compound; symmetry; case; functional; remark; net magnetization [μB per atom]; expt.
Ta1 Ti2; Fd-3m, cubic; -; SCAN; -; 0.69; -
Ni7Ag; Fm-3m; on the lattice of Cu7Ag; r²SCAN+rVV10; -; 0.64; -
MnPd; P4/mmm; +3% biaxial strain in the (001) plane; PBEsol+SOC; not the ground state; 2.20; -
D019 WCo3; P6_3/mmc, hexagonal; biaxially strained by -1.2% in the (0001) plane; HSE; -; 0.63; -
Np1 O1 Se1; P4/nmm, tetragonal; +2.4% uniaxial deformation along [100]; optB88-vdW+U; doubtful: the cells may be in different spin or electronic states, so their differences needn't come from the stated change; 1.00; -
FeIr4In3; P4/mmm; -; r²SCAN; -; 0.56; -
Fe3Pb; P4mm; -; GGA-PBEsol; "not the ground state; doubtful: it relaxed to a cell whose proportions differ from the given one's by over 8%"; 0.00; -
RbUF6; R-3; -; HSE; -; 0.12; -
Co1 Ga1 U1; P-62m, hexagonal; biaxially strained by +2.4% in the (0001) plane; optB88-vdW+SOC; -; 0.33; unstrained Co1 Ga1 U1 (P-62m): saturation moment per atom 0.1867 μB (1.8 K, spontaneous magnetisation along c)
Co3 Fe1 Mn1 Ni2 Pt1; P2/m, monoclinic; biaxially strained by +3.6% in the (001) plane; HSE; -; 1.88; -
Co7 W1; Fm-3m, cubic; keeping the WCu7 lattice; OFR2; -; 1.06; -
Ti3Nb3Pb2; R32; -; WC; -; 0.00; -
C2 Cr1 Mo2 N2 Ti1; P-3m1, trigonal; -; GGA-PBEsol; -; 0.08; -
Rb2UF6; P-62m; -; LDA+U; -; 0.22; -
FeZnPb2O6; R3; -; vdW-DF-cx; -; 0.41; -
Bi2 Cl1 Gd1 O4; P4/mmm, tetragonal; biaxially strained by -3% in the (001) plane; GGA-PBEsol; -; 0.88; -
CoPt2Cu; P4/mmm; -; WC; -; 0.63; -
VPtSe2Te2; P-3m1; -; PBEsol+SOC; -; 0.21; -
Ir4 Mn5; I4/mmm, tetragonal; pressurized to 12 GPa; LDA; not the ground state; 0.08; -
Cu2 Mn1 Pt2; R-3m, rhombohedral; keeping the Pt2Cu2Al lattice; r²SCAN; -; 0.80; -
Al3 Cu7 Ru2; I-4m2, tetragonal; +3% (001) biaxial strain, out-of-plane dimension fixed; r²SCAN; -; 0.10; -
MnPtAl; P63/mmc; -; vdW-DF-cx; -; 1.12; -
CsErO2; R-3m; -; OFR2; -; 0.75; -
Mn2 Pt3 Zn1; P-3m1, trigonal; -; BEEF-vdW; not the ground state; 1.47; -
Co5 Rh1; P-62m, hexagonal; -; GGA-PBEsol; -; 1.48; -
Pd10 Ta1 V1; C2/m, monoclinic; -; GGA-PBEsol; -; 0.08; -
Cr1 Pt6 V1; P4/mmm, tetragonal; biaxially strained by +1.5% in the (001) plane; GGA-PBEsol; -; 0.49; -
Co4 Nb1 W2; I4mm, tetragonal; keeping the NbW2Mo4 lattice; GGA-PBEsol; -; 0.65; -
Cr1 Mn2 S6 Ti1; R3, rhombohedral; -; HSE; not the ground state; 1.20; -
K2UBr6; Fm-3m; -; r²SCAN; -; 0.22; -
Ag3 Co2 Cu3; Amm2, orthorhombic; shear strain of +4.5% between the [010] and [001] directions; r²SCAN; -; 0.44; -
F5 Ni1 Rb2; P4/mmm, tetragonal; FM state; GGA-PBEsol; -; 0.01; -